First-principles data

Within optB88-vdW, InHgTeI (P3m1) ((0001)-plane biaxial strain: -0.8%) is found to have an atomic volume of 37 Å3/atom. Ba2PtNiS6 (Fm-3m) was studied in DFT-PBEsol, where its atomic volume equals 20 Å3/atom. Within DFT-PBEsol, CdO (Fm-3m) (+1.5% uniaxial strain along [001]) is found to have an atomic volume of 13 Å3/atom. Experiment gives unstrained CdO (Fm-3m) a volume of 12.94 Å³/atom (diffraction). Within MACE-MPA-0 (machine-learned potential), Mo2As2P (Cm) is found to have an atomic volume of 17 Å3/atom. HgIn4Sb4S (R3m) was studied in DFT-PBEsol, where its atomic volume equals 33 Å3/atom. BSiPN$_4$ (R3) was studied in DFT-r2SCAN, where its atomic volume equals 12 Å3/atom. Within PET-OMat-S (machine-learned potential), the cobalt platinum nickel silicide CoPtNi$_2$Si$_5$ (Imm2) ((001)-plane biaxial strain: +3%) is found to have an atomic volume of 14 Å3/atom. Within SevenNet-l3i5 (machine-learned potential), NbTaSbO$_7$F (Amm2) is found to have an atomic volume of 12 Å3/atom.